DFT results

r²SCAN predicts that Sr2AuSi2 in No. 12 has a cell volume per atom of 25.7 Å3/atom.
r²SCAN gives Lu2Ru3Si5 in P4/mnc a cell volume per atom of 15.5 Å3/atom. As measured, Lu2Ru3Si5 (P4/mnc) has a volume of 15.69 Å³/atom (diffraction).
r2SCAN+rVV10 gives SrPb5S6 in No. 12 a cell volume per atom of 26.4 Å3/atom.
r²SCAN gives Ti2Rh5Ir in No. 38 a cell volume per atom of 14.1 Å3/atom.
r2SCAN+rVV10 gives RbBiMnSe3 in No. 11 a cell volume per atom of 31.3 Å3/atom.
r²SCAN predicts that MnFeGa in P63/mmc has a cell volume per atom of 13.3 Å3/atom.
r²SCAN gives Hf6RhIr5 in No. 12 a cell volume per atom of 17.8 Å3/atom.
r²SCAN predicts that Mg2In3Ga4 in No. 2 has a cell volume per atom of 21.6 Å3/atom.
r²SCAN predicts that SrMgCuSn2 in No. 119 has a cell volume per atom of 25.0 Å3/atom.
r²SCAN gives Li3CrH2O2 in Cmmm a cell volume per atom of 8.0 Å3/atom.
r²SCAN gives SrCa2Ir in No. 63 a cell volume per atom of 31.1 Å3/atom.
r²SCAN gives Y4MgAgAl2 in R-3m a cell volume per atom of 24.6 Å3/atom.
r²SCAN predicts that TiPt6Al in No. 123 has a cell volume per atom of 14.9 Å3/atom.
r²SCAN gives Sc6MgZr3 in No. 11 a cell volume per atom of 24.1 Å3/atom.
r2SCAN+rVV10 predicts that C9H18N2O2 in No. 2 has a cell volume per atom of 8.0 Å3/atom.
r2SCAN+rVV10 gives C22H10Cl4N2 in No. 2 a cell volume per atom of 12.0 Å3/atom. Experiment gives it a volume of 12.57 Å³/atom (174 K, diffraction).
r²SCAN predicts that ScZr4N4 in No. 87 has a cell volume per atom of 13.4 Å3/atom.
r²SCAN gives alamosite (lead metasilicate) a cell volume per atom of 15.0 Å3/atom. In experiments on PbSiO3 (P2/c), the volume is 14.79 Å³/atom (diffraction).
r²SCAN gives Cu2ZnSi in No. 166 a cell volume per atom of 12.4 Å3/atom.
r2SCAN+rVV10 gives K2NaLiTe2 in No. 72 a cell volume per atom of 31.9 Å3/atom.
r²SCAN predicts that Cr2RhPt in No. 119 has a cell volume per atom of 14.0 Å3/atom.
r2SCAN+U+rVV10 gives Tl3MnCl7 in No. 127 a cell volume per atom of 26.6 Å3/atom.
r²SCAN gives Sc2Co12Si7 in No. 174 a cell volume per atom of 11.9 Å3/atom.
r²SCAN gives Ag3Ti3S8 in No. 166 a cell volume per atom of 20.1 Å3/atom.
r²SCAN predicts that Ba5AgIn4 in No. 123 has a cell volume per atom of 37.8 Å3/atom.
r2SCAN+rVV10 predicts that Sn3SbTe2 in No. 107 has a cell volume per atom of 30.6 Å3/atom.
r²SCAN predicts that Sc2Ti2CBi2 in No. 139 has a cell volume per atom of 19.9 Å3/atom.
r²SCAN gives Mg2ZrTiN4 in No. 10 a cell volume per atom of 10.6 Å3/atom.
r²SCAN predicts that Mg2RhPt in No. 123 has a cell volume per atom of 15.0 Å3/atom.
r²SCAN predicts that AcMgTcO6 in P312 has a cell volume per atom of 13.8 Å3/atom.
r²SCAN predicts that AcBeThN3 in No. 11 has a cell volume per atom of 16.1 Å3/atom.
r²SCAN gives Sr2Ag3Ga5 in P-4m2 a cell volume per atom of 21.8 Å3/atom.